Simulation summary

YAM (Al₂O₉Y₄)
functional: an estimate of Ce³⁺'s light (r2SCAN+U ΔSCF and a learned potential's force constants, scaled to measurement)
estimated Ce³⁺ 5d→4f emission energy: 2.96 eV

B₂MgO₆Sr₂ [C2/m, no. 12]
functional: an estimate of Ce³⁺'s light (PBEsol ΔSCF and a learned potential's force constants, scaled to measurement)
estimated Ce³⁺ 5d→4f emission energy: 2.85 eV

Ba₂O₈Si₃ [P2₁, no. 4]
functional: an estimate of Ce³⁺'s light (PBEsol ΔSCF and a learned potential's force constants, scaled to measurement)
estimated Ce³⁺ 5d→4f emission energy: 3.72 eV

monoclinic Al₂Lu₄O₉
functional: an estimate of Ce³⁺'s light (r2SCAN+U ΔSCF and a learned potential's force constants, scaled to measurement)
estimated Ce³⁺ 5d→4f emission energy: 2.91 eV

La2SiO4(CN2) [P21/c]
functional: an estimate of Ce³⁺'s light (r2SCAN+U ΔSCF and a learned potential's force constants, scaled to measurement)
estimated Ce³⁺ 5d→4f emission energy: 3.60 eV

okayamalite (B₂Ca₂O₇Si)
functional: an estimate of Ce³⁺'s light (r2SCAN+U ΔSCF and a learned potential's force constants, scaled to measurement)
estimated Ce³⁺ 5d→4f emission energy: 3.40 eV

monoclinic F₆KRb₂Y
functional: an estimate of Ce³⁺'s light (r2SCAN+U ΔSCF and a learned potential's force constants, scaled to measurement)
estimated Ce³⁺ 5d→4f emission energy: 3.52 eV

K2NiF4-type Ca₂O₄Si
functional: an estimate of Ce³⁺'s light (r2SCAN+U ΔSCF and a learned potential's force constants, scaled to measurement)
estimated Ce³⁺ 5d→4f emission energy: 2.88 eV

Ba₂LaO₆Sb [R3̄, no. 148]
functional: an estimate of Ce³⁺'s light (r2SCAN+U ΔSCF and a learned potential's force constants, scaled to measurement)
estimated Ce³⁺ 5d→4f emission energy: 3.05 eV

GdI₆Lu [R3, no. 146]
functional: an estimate of Ce³⁺'s light (PBEsol ΔSCF and a learned potential's force constants, scaled to measurement)
estimated Ce³⁺ 5d→4f emission energy: 3.06 eV

Ca₃PbSe₄ [R3̄m, no. 166]
functional: an estimate of Ce³⁺'s light (r2SCAN+U ΔSCF and a learned potential's force constants, scaled to measurement)
estimated Ce³⁺ 5d→4f emission energy: 2.55 eV

F₈SrY₂ [C2/m, no. 12]
functional: an estimate of Ce³⁺'s light (PBEsol ΔSCF and a learned potential's force constants, scaled to measurement)
estimated Ce³⁺ 5d→4f emission energy: 3.81 eV

Tl3GdI6 [C2]
functional: an estimate of Ce³⁺'s light (r2SCAN+U ΔSCF and a learned potential's force constants, scaled to measurement)
estimated Ce³⁺ 5d→4f emission energy: 3.13 eV

Li2BaS2 [P-3m1]
functional: an estimate of Ce³⁺'s light (r2SCAN+U ΔSCF and a learned potential's force constants, scaled to measurement)
estimated Ce³⁺ 5d→4f emission energy: 2.62 eV

Ba2MgSi2O7 [C2/c]
functional: an estimate of Ce³⁺'s light (r2SCAN+U ΔSCF and a learned potential's force constants, scaled to measurement)
estimated Ce³⁺ 5d→4f emission energy: 3.61 eV

Sr4Zr3O10 [Pbca]
functional: an estimate of Ce³⁺'s light (r2SCAN+U ΔSCF and a learned potential's force constants, scaled to measurement)
estimated Ce³⁺ 5d→4f emission energy: 2.66 eV

F₇YZr [P2₁, no. 4]
functional: an estimate of Ce³⁺'s light (PBEsol ΔSCF and a learned potential's force constants, scaled to measurement)
remark: in a strongly distorted host
estimated Ce³⁺ 5d→4f emission energy: 3.90 eV

GaO₆Sr₂Ta [I4/m, no. 87]
functional: an estimate of Ce³⁺'s light (r2SCAN+U ΔSCF and a learned potential's force constants, scaled to measurement)
estimated Ce³⁺ 5d→4f emission energy: 3.66 eV

O₄Y₂ [C2/m, no. 12]
functional: an estimate of Ce³⁺'s light (r2SCAN+U ΔSCF and a learned potential's force constants, scaled to measurement)
estimated Ce³⁺ 5d→4f emission energy: 2.51 eV

BGeLaO₅ [P3₁, no. 144]
functional: an estimate of Ce³⁺'s light (r2SCAN+U ΔSCF and a learned potential's force constants, scaled to measurement)
estimated Ce³⁺ 5d→4f emission energy: 3.52 eV

NaBa4B10O18ClF2 [P21/c]
functional: an estimate of Ce³⁺'s light (r2SCAN+U ΔSCF and a learned potential's force constants, scaled to measurement)
estimated Ce³⁺ 5d→4f emission energy: 3.92 eV

Al₂B₈Ba₄Cl₃NaO₁₈ [P4₂nm, no. 102]
functional: an estimate of Ce³⁺'s light (r2SCAN+U ΔSCF and a learned potential's force constants, scaled to measurement)
estimated Ce³⁺ 5d→4f emission energy: 3.78 eV

OPoSr₂ [P4/nmm, no. 129]
functional: an estimate of Ce³⁺'s light (r2SCAN+U ΔSCF and a learned potential's force constants, scaled to measurement)
estimated Ce³⁺ 5d→4f emission energy: 2.24 eV

BaO₉Te₄ [C2/c, no. 15]
functional: an estimate of Ce³⁺'s light (PBEsol ΔSCF and a learned potential's force constants, scaled to measurement)
estimated Ce³⁺ 5d→4f emission energy: 3.11 eV